First-principles data

When WMo3S2Te6 (Imm2) (-0.75% uniaxial strain along [100]) is calculated with rev-vdW-DF2, the maximum first-shell bond length around sulfur is 2.450 Å and the average strain perpendicular to the loading direction is 0.163 %. We ran PW91 on GaAlN2 (P3m1) (-1.5% biaxial strain in the (0001) plane) and found that its calculated band gap is 2.69 eV. We ran PBEsol on 19H-SiC (P3m1) and found that its volume is 10.4 Å³ per atom. Measurements on it find a volume of 10.34 Å³/atom (diffraction). We ran PBE on tetragonal Sc3AlN4 (I4/mmm) and found that its G_Hill is 154.3 GPa, its aggregate Young's modulus Y (VRH) is 370.0 GPa, its elastic tensor component C11 is 366.6 GPa, its elastic tensor component C12 is 110.0 GPa and its elastic tensor component C13 is 124.5 GPa. When zeta′-Au5Sn (ε_biax = +1.5% in the (0001) plane) is calculated with PBEsol (remark: doubtful: the k-mesh, or the interpolation on it, may be too coarse), the volume is 18.3 Å³ per atom. In the lab, unstrained Au5Sn (R32) shows a volume of 17.88 Å³/atom (diffraction). We ran SevenNet-0+D3(BJ) (machine-learned potential) on rhombohedral LiAuTa2O6 (R3) and found that its formation energy per atom is -2.23 eV atom⁻¹. When monoclinic RbOH (P21/m) (ε_biax = -0.75% in the (010) plane) is calculated with PET-OMAD-S (machine-learned potential), the volume is 16.3 Å³ per atom. When tetragonal Al4N2AsSb (P-42m) is calculated with r2SCAN, the B0 is 107 GPa. When monoclinic Pb2SSeTe2 (C2/m) is calculated with PBE, the volume is 34.9 Å³ per atom. We ran PET-OMat-S (machine-learned potential) on CdGeSTe (R3m) and found that its lowest q = 0 optical phonon frequency ν_opt (minus sign if imaginary) is 47.61 1/cm. We ran GW (G0W0@PBE) on fluorite-type SrF2 and found that its calculated direct band gap is 10.12 eV. When HfZrGe2O8 (I-4) (-1% uniaxial strain along [110]) is calculated with PBE (remark: doubtful), the hole effective mass (harmonic mean over directions) is 1.473 m_e. We ran r2SCAN on lacunar spinel Mo4AlS8 (F-43m) (at 4.5 GPa) and found that its lattice constant a is 9.645 Å, its density is 4.939 g/cc, its average nearest-neighbor distance is 2.296 Å, its minimum distance from S to its nearest neighbors is 2.237 Å, its maximum first-shell bond length around sulfur is 2.332 Å and its ΔV/V is -4.011 %. Measurements on Mo4AlS8 (F-43m) at ambient pressure find a = 9.729 Å (300 K, X-ray powder diffraction). We ran PBE on Sr2HfSnO6 (P4/mmm) and found that its volume is 14.2 Å³ per atom. We ran PBEsol on rock-salt BaTe (Fm-3m) (+3.6% uniaxial deformation along [001], cell otherwise fixed) and found that its static dielectric constant ε0 is 14.1. We ran PBEsol+D3 on KAuSeO6 (P312) (at 4 GPa) and found that its calculated band gap is 1.54 eV. We ran PBE on monoclinic InSc3O6 (Cm) and found that its formation energy per atom is -2.94 eV atom⁻¹. When orthorhombic AgGaSeS (I212121) (ε_biax = -3% in the (001) plane) is calculated with r2SCAN, the hole effective mass (harmonic mean over directions) is 0.450 m_e, the strain-induced change in total energy is 8.119 meV/atom and the mean in-plane normal stress in the tension-positive convention is -1.849 GPa. We ran LDA on monoclinic Cd4S3Te (Cm) and found that its volume is 26.3 Å³ per atom. We ran PBEsol on cubic K3As (Fm-3m) and found that its calculated direct band gap is 0.678 eV. We ran SevenNet-l3i5 (machine-learned potential) on LiAlO2 (Cmmm) and found that its lowest q = 0 optical phonon frequency ν_opt (minus sign if imaginary) is 103.2 1/cm. When rhombohedral PbMgSSe (R3m) is calculated with PET-OMat-S (machine-learned potential), the elastic tensor component C44 is 7.19 GPa, the ν_VRH is 0.364, the longitudinal acoustic velocity (polycrystalline average) is 3.217 km s⁻¹, the transverse sound velocity vt of the polycrystalline aggregate is 1.486 km s⁻¹ and the elastic-constant Debye temperature TD is 163.6 K. We ran r2SCAN on rhombohedral GeTe (ε_biax = -1.6% in the (11-20) plane) (remark: without LO-TO splitting) and found that its top zone-centre optical mode is 154 1/cm. Measurements on unstrained GeTe (rhombohedral, R3m) find a highest zone-centre phonon of 122 cm⁻¹ (A1 mode, Raman). When CdAgPO4 (Cmcm) is calculated with RPBE, the calculated direct band gap is 1.945 eV.